Within DFT-LDA, YRh2NiB (space group P4/mmm) is found to have a cell volume per atom of 13.4 Å³ per atom. Within DFT (PBEsol), manganese diboride (space group P6₃/mmc) is found to have a cell volume per atom of 7.5 Å³ per atom. Experimentally, MnB2 (P6/mmm) has a volume of 7.92 Å³/atom (diffraction). Within PET-OMat-S (machine-learned potential), YSc3S8 (space group P1) is found to have a cell volume per atom of 20.6 Å³ per atom. ordered AlP₀.₅As₀.₂₅Sb₀.₂₅ (space group Amm2) (biaxially strained by -0.75% in the (001) plane) was studied in DFT (PBEsol), where its wavenumber of the lowest-lying optical phonon at the Brillouin zone centre (negative if imaginary) equals 51.38 cm^-1, its direction-averaged lattice contribution to the thermal conductivity at 300 K equals 29.67 W/(m·K) and its average κ_L at 300 K (isotopically pure) equals 30.11 W/(m·K). Within DD-r2SCANH, Cd4HgSSe4 (space group R3m) (+1.6% biaxial strain in the (0001) plane) is found to have a calculated E_g of 1.12 eV. BaBe2PAs (space group I4mm) was studied in SevenNet-0 (machine-learned potential) (remark: doubtful: it relaxed to a cell whose proportions differ from the given one's by over 8%), where its formation enthalpy equals -0.70 eV atom⁻¹. Within DFT (PBEsol), ScSbO₄ (space group C2/m) is found to have a Debye temperature Θ_D from the average sound velocity of 463.4 K. Within r2SCAN meta-GGA, lithium tetrathioantimonate (space group P-43m) (biaxially strained by +1% in the (001) plane) is found to have a wavenumber of the lowest-lying optical phonon at the Brillouin zone centre (negative if imaginary) of 125.1 cm^-1, an average high-frequency dielectric constant of 4.148 and a long-wavelength refractive index n_∞ averaged over polarisation directions of 2.037. ScCdAlO₄ (space group R3m) was studied in DFT-LDA, where its calculated minimum direct energy gap equals 2.303 eV. Zr₂PdAl₃ (space group R-3m) (-1.5% uniaxial strain parallel to [1-100]) was studied in r2SCAN meta-GGA, where its cell length a equals 5.289 Å, its lattice parameter c equals 12.66 Å, its volumetric mass density equals 5.953 g/cm^3, its mean NN distance equals 2.752 Å, its smallest first-neighbour distance of aluminum equals 2.601 Å and its maximum distance from Al to its first-shell neighbors equals 2.680 Å. Within PET-MAD-S 1.6 (machine-learned potential), InAlPSb (space group Pmm2) is found to have a cell volume per atom of 27.2 Å³ per atom. Within r2SCAN meta-GGA, AgAuSn (space group R-3m) is found to have a formation enthalpy of -0.02 eV atom⁻¹. Within r2SCAN meta-GGA, C15 ZrCo₂ (space group Fd-3m) (uniaxial ε_[001] = +1.6%, ε_⊥ = 0) is found to have an electrical resistivity at 300 K of 49.5 micro-ohm cm. NaLiCdO₂ (space group P3m1) (biaxially strained by +3% in the (11-20) plane) was studied in DFT (PBEsol), where its cell volume per atom equals 12.8 Å³ per atom. GaIBr (space group C2/m) was studied in vdW-DF-cx (remark: doubtful: the cell and its end members may not have kept one structure), where its GaI₂–GaBr₂ mixing energy (C2/m endmembers as reference) equals 10.61 meV atom⁻¹. Within DFT (PBEsol), strontium metavanadate (space group C2/m) (remark: doubtful) is found to have an electron effective mass m* of 1.83 m_e. ordered Al₂As₀.₅Sb₀.₅Bi (space group P2/m) was studied in rev-vdW-DF2 (remark: doubtful: it includes the strain energy of another functional's geometry), where its formation enthalpy equals 0.03 eV atom⁻¹. BaZnGa₂Si (space group I-4m2) was studied in SevenNet-0 (machine-learned potential), where its bulk modulus B_0 equals 46 GPa. Ca₄AsTe₂Cl (space group I4/mmm) was studied in r2SCAN meta-GGA (remark: doubtful), where its electron effective mass m* equals 0.38 m_e. Sb₃AsS₂Se₄ (space group Cm) was studied in DFT-LDA, where its calculated minimum direct energy gap equals 0.418 eV. Within HSE06 hybrid DFT, potassium nitrite (space group Imm2) is found to have a cell volume per atom of 19.1 Å³ per atom. In experiments on KNO2 (Cm), the volume is 18.41 Å³/atom (diffraction). Within DFT (PBEsol), RbPbSbBr₅Cl (space group P1) is found to have a cell volume per atom of 39.0 Å³ per atom. RhBiSe (space group P2₁3) was studied in PET-OMat-S+D3(BJ) (machine-learned potential), where its formation enthalpy equals -0.42 eV atom⁻¹. Within r2SCAN+D3(BJ), 1T-TiTe2 (space group P-3m1) is found to have a cell length a of 3.781 Å, a lattice parameter c of 6.538 Å, a volumetric mass density of 6.218 g/cm^3, a mean NN distance of 2.760 Å, a smallest first-neighbour distance of titanium of 2.760 Å and a maximum distance from Ti to its first-shell neighbors of 2.760 Å. In experiments on it, a = 3.76 Å (hexagonal) and the density is 6.34 g/cm³ (hexagonal). Within DFT-LDA, anti-CdI2-type tungsten hemicarbide is found to have a cell volume per atom of 12.2 Å³ per atom. W₃Pd (space group Pm-3n) was studied in HSE12s+SOC, where its calculated E_g equals 0.00 eV. cadmium diarsenide (space group I4₁22) (biaxially strained by -3% in the (001) plane) was studied in DFT-LDA, where its cell volume per atom equals 23.3 Å³ per atom. Al4SiC4 (space group P63mc) (+1.5% biaxial strain in the (0001) plane) was studied in DFT (PBEsol), where its wavenumber of the lowest-lying optical phonon at the Brillouin zone centre (negative if imaginary) equals 80.72 cm^-1. ordered Cd₀.₂Hg₀.₄Zn₀.₄Te (space group Imm2) was studied in DFT (PBEsol) (remark: without LO-TO splitting), where its highest Γ-point phonon frequency equals 178 cm^-1. Cs2NaIrCl6 (space group Fm-3m) (+0.8% uniaxial strain along [110]) was studied in vdW-DF3-opt2, where its cell volume per atom equals 26.8 Å³ per atom. Within PET-OMAD-S (machine-learned potential), Hf₄CN (space group I-4m2) is found to have a formation enthalpy of -1.03 eV atom⁻¹. Within DFT-LDA, Cd₃Zn₃S₅Se (space group P3m1) is found to have an electron effective mass m* of 0.11 m_e.